Simulation summary

We ran PBEsol0+SOC on ordered CdS0.4Se0.6 in R3m, rhombohedral and found that its atomic volume is 26.5 A^3/atom.
We ran DFT (PBEsol) on cadmium cyanamide (CdCN2) in R-3m, rhombohedral and found that its atomic volume is 8.7 A^3/atom.
When Ta3Be2 in P4/mbm, tetragonal is calculated with DFT (PBEsol), the atomic volume is 13.8 A^3/atom.
When LiMg in P-6m2, hexagonal is calculated with OFR2, the atomic volume is 20.9 A^3/atom.
When Sr3AlO in Pm-3m, cubic is calculated with DFT (r2SCAN), the atomic volume is 27.6 A^3/atom.
When CrMnCoSi in F-43m, cubic is calculated with r2SCAN-L (remark: doubtful), the atomic volume is 11.4 A^3/atom.
When Ba2AuTlO4 in P4/mmm, tetragonal is calculated with MACE-MPA-0 (machine-learned potential), the atomic volume is 20.4 A^3/atom.
We ran DFT (r2SCAN) on CrTaF6 in Fm-3m, cubic and found that its atomic volume is 17.8 A^3/atom.
We ran DFT (r2SCAN) on BaAl2Se4 in Cccm, orthorhombic and found that its atomic volume is 29.3 A^3/atom.
When unstrained Ta2O5 (Pmmm) is measured, the volume is 12.73 Å³/atom (diffraction). We ran r2SCAN+rVV10 on Ta2O5 in Cmmm (+3.6% biaxial strain in the (100) plane) and found that its atomic volume is 14.4 A^3/atom.
We ran Stillinger-Weber (force field) on ordered CdS0.75Te0.25 in Cm, monoclinic and found that its atomic volume is 26.9 A^3/atom.
When C3IN in P21/m (at 6 GPa) is calculated with rVV10, the atomic volume is 16.0 A^3/atom.